Calculated properties

crystal & space group & system & functional & remark & result & experimental value \\
\hline
stannite-type SnHgCu2Te4 & - & (001) face & r2SCAN+rVV10 & - & surface energy 0.42 J/m2 & - \\
Zn2MgS3 & #36 & Fe at an interstitial site (Fe_i) & r2SCAN, against HSE06's band edges & - & defect's donor level, below the conduction-band bottom 0.80 eV; defect's deepest level, from the nearer band edge 1.32 eV & - \\
Pd4Te & Fdd2 & (011) surface & DFT-r2SCAN & - & surface energy 1.01 J/m2 & - \\
WBi2O6 & #12 & neutral O vacancy defect (Vac_O) & DFT-r2SCAN & - & change of the net moment by a vacancy 0.00 μB & - \\
Ga3Fe3Si2 & #2 & (10-1) face & DFT-r2SCAN & - & surface energy 1.16 J/m2 & - \\
Ag2ZnSnS4 & I-42m & - & an optimally tuned hybrid with spin-orbit coupling & - & computed band gap 1.61 eV & - \\
Hf3N & #167 & (10-10) face & DFT-r2SCAN & - & work function 3.20 eV & - \\
Ta11BiCa8O38 & #3 & (11-1) face & DFT-r2SCAN & may be polar & surface energy 1.07 J/m2 & - \\
Th6Mn23-type Fe23Lu6 & - & - & r2SCAN+rVV10 & - & largest atomic moment 2.83 μB; magnetisation 1.50 T; size of the spin polarisation at Fermi level 8 %; lead of parallel spins over the best other order 59 meV per magnetic atom & - \\
AgRb2AsS4 & #2 & - & DFT-r2SCAN & - & net magnetic moment 0.00 μB/atom & - \\
Zn5Ba & #63 & - & r2SCAN+rVV10 & - & formation energy -0.26 eV/atom & - \\
m-NbLaO4 & - & - & DFT-HSE06 & - & computed least direct gap 5.44 eV; computed band gap with spin-orbit coupling 5.37 eV & band gap 4.35 eV (monoclinic fergusonite, powder, UV-vis diffuse reflectance) \\
Ga4Ba3O9 & #2 & neutral O vacancy defect (Vac_O), O-rich & DFT-r2SCAN & - & formation energy 4.25 eV & - \\
Sc15MnMg8O32 & #12 & - & PBE0 & - & computed band gap 3.87 eV & - \\
ScAuAl & P-62c & - & DFT-r2SCAN & - & density 8.09 g/cm³; energy above competing phases -94 meV/atom; cohesive energy 4.51 eV/atom; states at Fermi level 0.40 per eV per atom & - \\
SnSc2Se4 & #227 & - & the study of doping limits (r2SCAN+rVV10, against HSE06's band edges) & - & p-type doping limit above the valence-band top -0.39 eV & - \\
cubic TiBaO3 & #221 & (211) face & r2SCAN+rVV10 & - & ionization energy 6.23 eV & - \\
Cu4O9As2 & #2 & - & DFT-r2SCAN & - & bulk modulus 75 GPa & - \\
CdAg4Tb & #216 & (331) face & DFT-r2SCAN & - & surface energy 1.12 J/m2 & - \\
Ca4Bi2O & I4/mmm & - & DFT-r2SCAN & - & electronic permittivity by r2SCAN 8.68 & - \\
CrN2 & #194 & Mg at an interstitial site (Mg_i) & DFT-r2SCAN & - & volume that one added Mg atom takes up 22.9 Å³; change of the cell's net moment with one Mg atom added 3.71 μB & - \\
GeSb4Se8 & F-43m & temperature: 300, carriers: electrons, doping: 19 & DFT-r2SCAN & - & mobility of electrons at 300 K by AMSET along the second-best axis 145 cm²/(V s); share of polar phonons in the pure crystal's scattering of electrons at 300 K 98 %; rate at which polar phonons scatter electrons in the pure crystal at 300 K 46.9 per ps; mobility with 10¹⁹ electrons per cm³ at 300 K by AMSET 324 cm²/(V s); conductivity with 10¹⁹ electrons per cm³ at 300 K by AMSET 520 S/cm; peak power factor with electrons at 300 K by AMSET along the best axis 38.5 μW/(cm K²) & - \\
V3TaC & #62 & (103) face & DFT-r2SCAN & - & surface energy 3.08 J/m2 & - \\
Hf3Zr9O4 & R32 & (01-12) surface & DFT-r2SCAN & - & surface energy 2.08 J/m2 & - \\
CaSc5Pd6 & Cmmm & - & DFT-r2SCAN & - & bulk modulus 105 GPa & - \\
Bi3YS6 & #11 & - & r2SCAN+rVV10 & - & formation energy -0.93 eV/atom & - \\
ZnAgSmP2 & #10 & - & DFT-HSE06 & 4f levels left out & computed least direct gap 0.76 eV & - \\
Mo2Si & I4/mcm & - & a learned potential, harmonic, on a structure that the potential relaxed and DFT didn't & - & lowest optical phonon at Γ (negative if imaginary) by a learned potential 151 cm⁻¹; highest phonon at Γ without the LO shift by a learned potential 486 cm⁻¹; lowest phonon among the waves that double the cell (negative if imaginary) by a learned potential 124 cm⁻¹; most imaginary phonon (negative, or 0 if there is none) by a learned potential 0 cm⁻¹; top of the phonon spectrum by a learned potential 496 cm⁻¹; mean phonon frequency by a learned potential 250 cm⁻¹ & - \\
Al4CdAs4S & #160 & S vacancy defect (Vac_S) & r2SCAN+rVV10, against HSE06's band edges & - & defect's donor level, below the conduction-band bottom 2.12 eV; defect's acceptor level, above the valence-band top 1.83 eV; defect's deepest level, from the nearer band edge 0.41 eV & - \\
FeZrP & #62 & (013) face, non-spin-polarized & DFT-PBEsol & - & work function 3.88 eV & - \\
ReBe35O36 & #8 & - & DFT-r2SCAN & - & density 3.52 g/cm³; energy above competing phases 119 meV/atom; cohesive energy 6.18 eV/atom & - \\
Ga2PbI6 & #146 & (2-1-16) face & r2SCAN+rVV10 & - & surface energy 0.21 J/m2 & - \\